First-principles data

Measurements on unstrained PbSe (Fm-3m) find a hole mass of 0.34 m_e (300 K). Within PBE, rock-salt lead selenide (+2% biaxial strain in (111), no Poisson relaxation) is found to have a directional harmonic mean hole mass ⟨1/mh*⟩⁻¹ of 0.152 mₑ, a strain energy of 7.418 meV/atom and an average in-plane normal stress (+ tensile, − compressive) of 1.925 GPa. Within PBE+D3(BJ), ZrSnS4 (P2/m) (+2% uniaxial strain along [001]) is found to have a minimum optical phonon frequency ω_min at the Γ point (imaginary modes negative) of 37.99 cm-1. Within PBE+D4, GaAl2N3 (P63mc) is found to have a directional harmonic mean hole mass ⟨1/mh*⟩⁻¹ of 0.794 mₑ. Within PBE+D3(BJ), AlB2As3 (P-3m1) is found to have a ρ_calc of 4.658 g/cm3, a mean nearest-neighbour distance of 2.081 Å, an a of 3.363 Å, a c-axis length of 19.91 Å and an average distance from the As site to its 3 nearest neighbors of 2.195 Å. Within AM05, KLaC2O6 (Cm) (+1.5% biaxial strain parallel to (001)) is found to have a calculated energy gap of 4.0 eV. Within HSE06, HfSn4S10 (P-3m1) is found to have a calculated energy gap of 1.9 eV. In the lab, unstrained Cs2TeCl6 (Fm-3m) shows a highest zone-centre phonon of 289 cm⁻¹ (single crystal, Raman). Cs2TeCl6 (Fm-3m) (on the lattice of Rb2TeCl6) was studied in PBEsol (remark: without LO-TO splitting), where its highest-frequency Γ mode without LO–TO splitting equals 286 cm-1. Y12Ni6Pb (Im-3) was studied in PBE, where its heat of formation equals -0.4 eV atom⁻¹.